rocksalt calcium monoselenide by GGA-PBEsol -> unit-cell parameter a 5.876 Å; vs experiment: a = 5.91 Å (rocksalt)
Al₂TeSe, freestanding sheet by GGA-PBEsol -> unit-cell parameter a 3.896 Å, vertical height h between the lowest and highest atoms 5.026 Å
wurtzite AlP (P63mc) by r²SCAN -> unit-cell parameter a 3.866 Å, unit-cell edge length c 6.353 Å, ρ 2.340 g/cc, mean nearest-neighbour distance 2.370 Å, closest atom–atom distance 2.370 Å; vs experiment: AlP (F-43m): density = 2.42 g/cm³
TiCoNiAl (No. 99) by GGA-PBEsol -> unit-cell parameter a 2.919 Å, unit-cell edge length c 5.757 Å, ρ 6.516 g/cc, mean nearest-neighbour distance 2.488 Å, closest atom–atom distance 2.471 Å
Ti₂Rh (No. 140) by r²SCAN -> unit-cell parameter a 6.038 Å, unit-cell edge length c 5.440 Å
FeCo₂Ni₃ (No. 99) by GGA-PBEsol -> unit-cell parameter a 2.446 Å, unit-cell edge length c 10.55 Å, ρ 9.203 g/cc, mean nearest-neighbour distance 2.442 Å, closest atom–atom distance 2.435 Å
CdI2-type magnesium dibromide (No. 164), Se_Br defect, biaxial ε∥ = -0.5% on (0001), doping level 1/18 by PBE+D3(BJ) -> unit-cell parameter a 3.795 Å, unit-cell edge length c 6.222 Å, average distance from the dopant site to its 3 nearest neighbors 2.607 Å, relative change in mean atomic volume -1.025 %
Ba₂ZrRuO₆ (No. 123), Sr_Ba defect, substitution level 1/8 by r²SCAN -> unit-cell parameter a 4.107 Å, unit-cell edge length c 8.198 Å, average distance from the dopant site to its 12 nearest neighbors 2.870 Å, relative change in mean atomic volume -0.604 %
Ag₃Zn₂ (No. 166) by GGA-PBE -> unit-cell parameter a 2.906 Å, unit-cell edge length c 34.45 Å
Mg₂Cd₂SeTe₃ (No. 8), In_Cd defect (site 2 of 2), doped with 12.5% indium by r²SCAN -> unit-cell parameter a 16.70 Å, b lattice parameter 4.520 Å, unit-cell edge length c 7.866 Å, average distance from the dopant site to its 4 nearest neighbors 2.915 Å, relative change in mean atomic volume 0.974 %
rhombohedral elemental bismuth (No. 166) by GGA-PBEsol -> unit-cell parameter a 4.525 Å, unit-cell edge length c 11.64 Å, ρ 10.08 g/cc, mean nearest-neighbour distance 3.081 Å, closest atom–atom distance 3.081 Å; vs experiment: a = 4.546, c = 11.862 Å (rhombohedral layered (hexagonal setting), single crystal, 300 K, X-ray diffraction), density = 9747 kg/m³ (293 K)
TaNbSe₂Te₂ (No. 187), As_Se defect, substitution level 1/8 by PBE+D3(BJ) -> unit-cell parameter a 3.541 Å, unit-cell edge length c 13.04 Å, average distance from the dopant site to its 3 nearest neighbors 2.577 Å, relative change in mean atomic volume 1.384 %